a nickel molybdate(0001) slab in R-3, #148 was studied in r2SCAN+U+rVV10, where its semilocal ionisation energy equals 8.85 eV and its semilocal electron affinity equals 5.65 eV.
Within r²SCAN, Pb7Cr8PoO32 in P1, #1 is found to have a volume of 15 Å³/atom.
Within r²SCAN, Sc16Pt7Ge8 in P1 is found to have a largest atomic moment of 0.11 μB, a magnetisation of 0.02 T and a size of the spin polarisation at Fermi level of 2 %.
The (111) surface plane of Lu-Cu compound LuCu in Cmcm, #63 was studied in r²SCAN, where its surface energy equals 1.3 J/m2.
a LiGaSi2O6 clinopyroxene(110) slab in C2/c, #15 was studied in r²SCAN, where its ionization energy equals 8.0 eV.
TaMo7Ge8Si8 in P4mm, #99 was studied in r²SCAN, where its bulk modulus equals 183 GPa.
Ca6Au5Sb (calcium gold antimonide) in Immm, #71 was studied in r²SCAN, where its bulk modulus equals 52 GPa.
Within r²SCAN, calcium orthotellurate in Ia-3, #206 is found to have a net moment of 0.0 μB/atom.
Within r²SCAN, CuHf4S8 (copper hafnium sulfide) in Pmma, #51 is found to have a density of 6.23 g/cm³, an energy above competing phases of 15 meV/atom, a cohesive energy of 5.73 eV/atom and a states at Fermi level of 0.25 per eV per atom.
Within r2SCAN+rVV10, pyrite-type MgSe2 in Pa-3, #205 is found to have a bulk modulus of 57 GPa.
Within r²SCAN, ScHfC (scandium hafnium carbide) in Pnma, #62 is found to have a bulk modulus of 127 GPa.
Within r²SCAN, an ordered W0.5Mo0.5B2(10-10) slab in P-6m2, #187 is found to have a surface energy of 3.1 J/m2.
Within r²SCAN, RbKLi2Mn4As4 in Pmma, #51 is found to have a theoretical band gap of 1.1 eV.
Ti2TaAu2C2 in R-3m was studied in r²SCAN, where its net moment equals 0.0 μB/atom.
rock-salt barium oxide in Fm-3m, #225 was studied in r²SCAN, where its electrons' distance to the next band at their edge equals 4.23 eV, its holes' least distance to the next band, among the states near their edge equals 0.14 eV, its hole mass in the lightest direction equals 1.05 mₑ, its hole mass in the heaviest direction equals 1.05 mₑ, its distance from the holes' edge to the other spin's equals 0.00 eV and its holes' distance to the next band at their edge equals 0.23 eV.
Ba2V2O5 (barium vanadium oxide) in P4/mmm, #123 was studied in r²SCAN, where its density equals 6.04 g/cm³, its energy above competing phases equals 90 meV/atom, its cohesive energy equals 5.84 eV/atom and its states at Fermi level equals 0.45 per eV per atom.
Li3In3SiTe4Se4 in P-4, #81 was studied in HSE06, where its theoretical least direct gap equals 2.78 eV and its theoretical band gap with spin-orbit coupling equals 2.51 eV.
Within r²SCAN, cubic copper(I) sulfide is found to have a volume of 14 Å³/atom. As measured, Cu2S (P43212) has a volume of 15.02 Å³/atom (diffraction).
Within r²SCAN, dimanganese phosphide in Pnma, #62 (remark: the magnetic order is undecided) is found to have a net moment of 1.7 μB/atom.
Within r²SCAN, a CaLaScHfO6(100) slab in P2_1, #4 is found to have a surface energy of 1.3 J/m2.
a cubic perovskite SrTaO3(100) slab in Pm-3m, #221 was studied in r2SCAN+rVV10, where its surface energy equals 1.4 J/m2.
InAlSb2 in I-42d was studied in HSE06, where its theoretical band gap equals 1.3 eV.
Sr10(O2)(PO4)6 in P-6, #174 was studied in HSE06, where its theoretical least direct gap equals 4.22 eV and its theoretical band gap with spin-orbit coupling equals 4.19 eV.
KPt4CdB2 (potassium platinum cadmium boride) in I-42m, #121 was studied in r²SCAN, where its volume equals 20 Å³/atom.
The (0001) surface of Sr2Ca3V3O13 in P-3 was studied in r2SCAN+U, where its adsorption energy of H on an anion equals 0.43 eV.
Within r2SCAN+rVV10, beryllium sulfate in R32, #155 is found to have a density of 1.95 g/cm³, an energy above competing phases of 56 meV/atom and a cohesive energy of 5.02 eV/atom. When BeSO4 (tetragonal, I-4) is measured, the density is 2.443 g/cm³ (298 K).
Cs24O7Te4 in Pm was studied in r2SCAN+rVV10, where its volume equals 47 Å³/atom.
Within r2SCAN+U, LiGaMo4O8 in F-43m is found to have a theoretical least direct gap of 2.53 eV.
La3SbN in P6_3/mmc, #194 was studied in r²SCAN (remark: the magnetic order is undecided), where its net moment equals 0.1 μB/atom.
high-temperature Ru2Ge3 was studied in HSE06, where its theoretical least direct gap equals 0.78 eV and its theoretical band gap with spin-orbit coupling equals 0.78 eV. Experiment gives it a band gap of 0.34 eV (tetragonal high-temperature phase, high-temperature phase, gap derived from resistivity, resistivity vs temperature) and a band gap of 0.34 eV (high-temperature, thermal gap).
Within r²SCAN, Rb3Ag2H4I4F5 in P-42m is found to have a net moment of 0.0 μB/atom.
Within PBEsol, the (10-10) surface plane of CaNi4B (calcium nickel boride) in P6/mmm, #191 (nonmagnetic calculation) is found to have a surface energy of 2.0 J/m2.